Computed values

Q: What does PET-OMAD-S+D3(BJ) (machine-learned potential) give for ZrTeS4 (P2/m) (remark: without LO-TO splitting)?
A: The top zone-centre optical mode is 321 1/cm.

Q: What does mBEEF give for hexagonal ZrO (P-62m)?
A: The volume is 13 A^3/atom.
Measurements on ZrO (Fm-3m) find a volume of 12.33 Å³/atom (diffraction).